| formula | symmetry | case | functional | remark | magnetic moment per atom [μB/atom] | observed |
|---|---|---|---|---|---|---|
| tetragonal MnAg₃Zn₄ | P4/mmm, No. 123 | - | LDA | - | 0.3 | - |
| tetragonal MnCo₂In₃ | P4/mmm, No. 123 | - | LDA | - | 0.8 | - |
| rhombohedral MnNiF₆ | R3̄, No. 148 | - | vdW-DF2 | - | 0.6 | saturation moment per atom 0.569 μB (LiSbF6 type, 4.2 K, magnetization vs 1/H) |
| V5MnFe4 | P4/mmm | -1.5% biaxial strain in the (001) plane | r2SCAN | doubtful | 0.3 | - |
| tetragonal CoPd₄Zn | P4/mmm, No. 123 | at 6 GPa | PBEsol | - | 0.4 | - |
| FeGe2F6 | P-1 | -3% biaxial strain in the (001) plane, other dimensions held | optPBE-vdW | - | 0.4 | - |
| NbCoNiAl | P-43m | - | LDA | doubtful | 0.2 | - |
| Fe3Ni7 | C2/m | - | r2SCAN+rVV10 | - | 1.4 | Fe0.3Ni0.7 (alloy, Fm-3m): saturation moment per atom 1.26 μB (magnetisation) |
| orthorhombic LiNiNO₄ | Pnma, No. 62 | - | PBE+U | - | 0.3 | - |
| orthorhombic Fe₄Pt₂Au₃ | Imm2, No. 44 | - | PBEsol | - | 1.3 | - |
| Pu4BiPb3 | Pm-3m | - | PBEsol+SOC | not the ground state | 2.4 | - |
| cubic Sr₂MnTaO₆ | Fm3̄m, No. 225 | - | HSE12 | - | 0.4 | - |
| trigonal ReCl₆ | P3̄1m, No. 162 | -1% biaxial strain in the (0001) plane | r2SCAN+rVV10 | - | 0.1 | - |
| rhombohedral ScCr₂AlO₆ | R3, No. 146 | +1.6% uniaxial strain along [0001] | PBEsol | - | 0.6 | - |
| rhombohedral Mg₂NiGaO₆ | R3, No. 146 | +1% biaxial strain in the (0001) plane, other dimensions held | vdW-DF2 | - | 0.1 | - |
| tetragonal ScTiAg₄ | P4/mmm, No. 123 | on the lattice of ScTiCu4 | PBEsol+SOC | - | 0.1 | - |
| tetragonal ScNbMnFe | P4/nmm, No. 129 | - | r2SCAN | - | 0.5 | - |
| FeNi2Ga | P4/mmm | at 2.5 GPa | rVV10 | - | 0.8 | FeNi2Ga (orthorhombic martensite) at ambient pressure: saturation moment per atom 0.792 μB (5 K) |
| cubic MnIrCoSn | F4̄3m, No. 216 | - | SOGGA | - | 1.3 | - |
| trigonal Cr₃Co₄Sn₂ | P3̄m1, No. 164 | - | PBEsol | not the ground state | 1.0 | - |
| cubic TiNi₂Sb | Fm3̄m, No. 225 | on the lattice of ZrNi2Sb | vdW-DF-C09 | - | 0.0 | - |
| rhombohedral Co₂Pt₃ | R3̄m, No. 166 | - | r2SCAN | - | 1.0 | - |
| U3O8 | P-31m | - | r2SCAN | - | 0.2 | - |
| BaYFe2O5 | P4/mmm | - | PBEsol+SOC | - | 0.8 | - |